First-principles data

[mBJ] gallium aluminum oxide Ga₃AlO₆ (R32), 38% unlike-species pairs, R32 ordering: calculated band gap = 5.01 eV [measured: Al0.5Ga1.5O3 (alloy, monoclinic beta, C2/m): band gap = 5.15 eV (film, XPS energy loss onset)]
[SevenNet-0 (machine-learned potential)] HfNb2TiSi8 (Cm) (remark: without LO-TO splitting): ω_max(Γ) = 373 cm^-1
[PET-OMAD-S (machine-learned potential)] Mg₂GeSiN₄ (Pc), uniaxially strained by +1.2% along [100]: energy relative to the unstrained structure = 1.233 meV per atom, uniaxial stress (+ tensile, − compressive) = 2.964 GPa
[PBEsol] rhombohedral BiAlO3 (R3c): V/N = 11.0 Å³ per atom
[PBE+D3(BJ)] WMoS₂Se₂ (P6̄m2), biaxially strained by +0.5% in the (0001) plane: energy relative to the unstrained structure = 0.731 meV per atom, ⟨σ∥⟩ (tension positive) = 1.262 GPa
[PBE] tin hafnium oxide SnHfO₃ (Pm3̄m): min. optical phonon freq. at Γ (imag. as negative) = -155.6 cm^-1
[PBEsol] titanium nickel silicide TiNiSi₂ (P4/mmm): lattice constant a = 3.775 Å, c = 3.503 Å, mass density = 5.413 g cm⁻³, nearest-neighbor distance averaged over all atoms = 2.575 Å, minimum first-shell coordination distance d_min of Ti = 2.575 Å, maximum distance from Ti to its first-shell neighbors = 2.669 Å
[rev-vdW-DF2] MoSeTe (P6̄m2): lattice constant a = 3.416 Å, c = 13.54 Å, mass density = 7.345 g cm⁻³, nearest-neighbor distance averaged over all atoms = 2.638 Å, minimum first-shell coordination distance d_min of Mo = 2.565 Å, maximum distance from Mo to its first-shell neighbors = 2.712 Å
[GFN1-xTB (tight binding)] tin silicide SnSi₁₁ (C222): V/N = 17.2 Å³ per atom
[PBE] scandium aluminum indium nitride Sc₈AlInN₁₀ (R3̄m), at 3 GPa: lattice constant a = 3.176 Å, c = 77.13 Å, mass density = 4.743 g cm⁻³, nearest-neighbor distance averaged over all atoms = 2.229 Å, minimum first-shell coordination distance d_min of Sc = 2.220 Å, maximum distance from Sc to its first-shell neighbors = 2.251 Å
[PBEsol] cobalt aluminum silicide Co₄AlSi (P6̄m2): calculated band gap = 0.00 eV
[PBEsol] yttrium gallium nitride YGaN₂ (P3m1): V/N = 14.6 Å³ per atom
[PBE] InGaO3 (Cm) (remark: without LO-TO splitting): ω_max(Γ) = 703 cm^-1
[BLYP] tantalum molybdenum ruthenium silicide Ta₂MoRu₃Si₃ (Amm2): heat of formation = -0.37 eV/atom
[PET-OMAD-S (machine-learned potential)] Hf2MoNb2N5 (I4mm) (remark: without LO-TO splitting): ω_max(Γ) = 608 cm^-1
[PBE] GaIn₂BN₄ (Cm), at 4 GPa: calculated Eg^dir = 0.398 eV